We ran hybrid DFT (HSE06) on a neutral Hf vacancy (site 1 of 6) in Hf6TiC5N2 (Cm) (42-atom cell) (remark: doubtful: the average over energy may be far from the value at the Fermi level itself, and can even change the other way) and found that its density of states within about 0.4 eV of the Fermi energy is 0.086 states/eV per atom.

When a neutral Au-on-Ni antisite defect (Au_Ni) (next to 1 Au, 7 In and 3 Ni) in PdNiAuIn2 (P3m1, no. 156) (simulation box of 30 atoms) is calculated with r2SCAN+rVV10, the density of states within about 0.4 eV of the Fermi energy is 0.412 states/eV per atom.

When a (100)-oriented surface of famatinite-type In0.25Ga0.75N (6.9-Å-thick slab) is calculated with hybrid DFT (HSE06), the calculated minimum direct band gap is 0.972 eV. As measured, In0.25Ga0.75N (alloy, wurtzite, P63mc) has a band gap of 2.71 eV (film, spectroscopic ellipsometry).

When the (110) surface of La2AuGe (Fm-3m) (7.9 Å film) is calculated with DFT (r2SCAN), the density of states within about 0.2 eV of the Fermi energy is 0.895 states/eV per atom.

We ran rMS-RPBEl on the (110) surface of LaNiBi (F-43m) (11.7 Å film) and found that its VBM depth below vacuum is 3.22 eV.

We ran DD-r2SCANH on neutral interstitial O (O_i) in Bi3TaO7 (C2221, no. 20) (simulation box of 44 atoms) and found that its calculated largest gap near EF is 3.975 eV and its calculated ε(lowest unoccupied) − ε(highest occupied) is 3.975 eV.

When ZnInAsTe (R3m, no. 160) is calculated with DFT (r2SCAN), the lattice parameter a is 4.321 Å and the unit cell dimension c is 21.21 Å.

When a neutral N interstitial in Sr2Ca6IrPd (Fm-3m) (40-atom cell, from the pure elements) is calculated with PET-OMAD-S (machine-learned potential), the defect formation energy is -1.81 eV.